DFT results

r2SCAN gives GePS3 in Pc (on the lattice of SnPS3) a harmonic mean of the directional hole effective masses of 1.758 m0.

MACE-MPA-0 (machine-learned potential) gives Hf4Zr2C3N3 in Cm (+2.4% biaxial strain in the (010) plane, other dimensions held) an energy difference ΔE with respect to the unstrained lattice of 26.20 meV atom⁻¹ and an avg. in-plane stress (+ = tension) of 13.31 GPa.

PBE predicts that trigonal gallium aluminum phosphide GaAlP2 in P3m1, #156 (pressure: 1 GPa) has a harmonic mean of the directional hole effective masses of 0.321 m0.

PET-OMAD-S (machine-learned potential) predicts that Hf2VC3 in C2/m (-1% uniaxial strain along [010]) has a volume of 11 Å3/atom.

PBEsol gives wurtzite SiGe in P6_3mc, #186 ((0001) in-plane biaxial strain of -2.4%, no out-of-plane cell relaxation) an energy difference ΔE with respect to the unstrained lattice of 17.58 meV atom⁻¹ and an avg. in-plane stress (+ = tension) of -5.714 GPa.

LCBOP (force field) gives a sheet of C (+3% uniaxial strain along a shortest lattice vector, other dimensions held) a lowest optical-branch frequency at the BZ center (negative for an imaginary mode) of 828.6 1/cm.

MACE-MPA-0 (machine-learned potential) predicts that orthorhombic SbNbO4 in Pna2_1, #33 (under biaxial strain of -1% in the (001) plane) has a volume of 14 Å3/atom. When unstrained SbNbO4 (Pna21) is measured, the volume is 13.47 Å³/atom (diffraction).

MACE-MPA-0 (machine-learned potential) gives rhombohedral Ge7S2Se5 in R-3m, #166 a formation energy from the elements of -0.2 eV/atom.

B3PW91 predicts that tetragonal copper indium selenide CuInSe2 in P-4m2, #115 has a calculated band gap of 0.6 eV. Experiment gives CuInSe2 (chalcopyrite, I-42d) a band gap of 1.05 eV (p-type).

PET-OMat-S (machine-learned potential) gives VNbCSi in R3m a volume of 13 Å3/atom.

SevenNet-l3i5 (machine-learned potential) gives Ti3Co5 in Im-3m a modulus of rigidity (Hill average) of 39.00 GPa, a Young's modulus E in the Hill approximation of 108.5 GPa, a C11 of 190.5 GPa, a C12 of 152.8 GPa, a C44 of 63.20 GPa and a Poisson's ratio (Hill) of 0.391.

PBE gives hexagonal CsMgCl3 in P63/mmc (+0.5% biaxial strain in the (0001) plane) a lattice parameter a of 7.484 Å, a c-axis length of 6.254 Å, a mass density of 2.885 g/cm^3, an average nearest-neighbor distance ⟨d_NN⟩ of 2.765 Å, a shortest center-to-vertex distance in the Cs coordination polyhedron of 3.747 Å and a maximum first-shell bond length around cesium of 3.909 Å. In the lab, unstrained CsMgCl3 (P63/mmc) shows a = 7.269, c = 6.187 Å. In the lab, unstrained CsMgCl3 (hexagonal, CsNiCl3 type, P63/mmc) shows a density of 3.09 g/cm³ (single crystal, X-ray density).

GLLB-SC predicts that monoclinic Pb6S5Se in C2/m, #12 has a calculated band gap of 0.8 eV.

LDA predicts that tetragonal chromium molybdenum oxide CrMoO6 in P42_12, #90 has a lowest optical-branch frequency at the BZ center (negative for an imaginary mode) of -595.9 1/cm.

PET-OMAD-S (machine-learned potential) predicts that CdHgSe2 in R3m has a volume of 28 Å3/atom.

PBE gives monoclinic Ni3CoSiGe3 in Pm, #6 ([100]–[010] shear strain: +4.5%) a calculated band gap of 0.0 eV.

Tersoff (force field) predicts that Ge5Si in P3m1 (at 1.5 GPa) has a lowest optical-branch frequency at the BZ center (negative for an imaginary mode) of 94.20 1/cm.

GFN1-xTB (tight binding) predicts that orthorhombic molybdenum tungsten sulfide Mo3WS8 in Imm2, #44 (remark: doubtful: it relaxed to a cell whose proportions differ from the given one's by over 8%) has a harmonic mean of the directional hole effective masses of 0.942 m0, a modulus of rigidity (Hill average) of 27.93 GPa, a Young's modulus E in the Hill approximation of 71.81 GPa and a Poisson's ratio (Hill) of 0.286.

EAM (force field) predicts that tetragonal Zr2Ni intermetallic in I4/mcm, #140 (under biaxial strain of -1.2% in the (001) plane) has an energy difference ΔE with respect to the unstrained lattice of 2.449 meV atom⁻¹ and an avg. in-plane stress (+ = tension) of -1.880 GPa.

PBE gives Föppl-structure LiO (remark: doubtful) a harmonic mean of the directional hole effective masses of 2.711 m0.

PET-OMat-S (machine-learned potential) gives Ca2Hg3Ge in R-3m (+3% uniaxial strain along [11-20], other dimensions held) an energy difference ΔE with respect to the unstrained lattice of 4.450 meV atom⁻¹ and a uniaxial stress σ (positive in tension) of 1.726 GPa.

PBE+D3(BJ) predicts that trigonal ReMoS3Se in P3m1, #156 (under uniaxial strain of -3% in the [1-100] direction) has an average lateral strain of 0.678 %.

PBE predicts that orthorhombic ReHfS2Te2 in Imm2, #44 (under biaxial strain of +1% in the (001) plane) has a volume of 25 Å3/atom.

SevenNet-0 (machine-learned potential) predicts that Co in Im-3m (remark: doubtful: the cell is unstable against strain in DFT) has a bulk elastic modulus of 84 GPa. In experiments on Co (P63/mmc), the bulk modulus is 181.5 GPa.

PBEsol gives orthorhombic titanium iridium silicide TiIrSi2 in Pmmm, #47 a bulk elastic modulus of 204 GPa.

LDA gives ordered inverse spinel TiMg2O4 (under biaxial strain of -3% in the (001) plane) a harmonic mean of the directional hole effective masses of 1.788 m0, an energy difference ΔE with respect to the unstrained lattice of 12.97 meV atom⁻¹ and an avg. in-plane stress (+ = tension) of -6.783 GPa.

PBEsol predicts that a 2D sheet of Sb4S3Se3 (remark: doubtful) has an ionization potential of 5.5 eV.

PBE predicts that hexagonal Ti3Hf intermetallic in P6_3/mmc, #194 has a DOS near E_F (about ±0.2 eV) of 1.087 states/eV per atom.

r2SCAN predicts that Au2In in P63/mmc (at 10 GPa) has a volume of 18 Å3/atom.

HSE06@PBE gives a sheet of Ge2TeSe (-1% uniaxial strain along a shortest lattice vector) a calculated band gap of 1.1 eV.

PBEsol gives B2 PdAl (uniaxial [110] strain of +1.6%, laterally clamped) a DOS near E_F (about ±0.2 eV) of 0.318 states/eV per atom, an energy difference ΔE with respect to the unstrained lattice of 2.577 meV atom⁻¹ and a uniaxial stress σ (positive in tension) of 3.820 GPa.

LDA (VWN) gives EuZnSe2 in R-3m an average Fermi velocity of 1.348 10⁵ m/s and a largest on-site spin moment of 6.779 Bohr magnetons.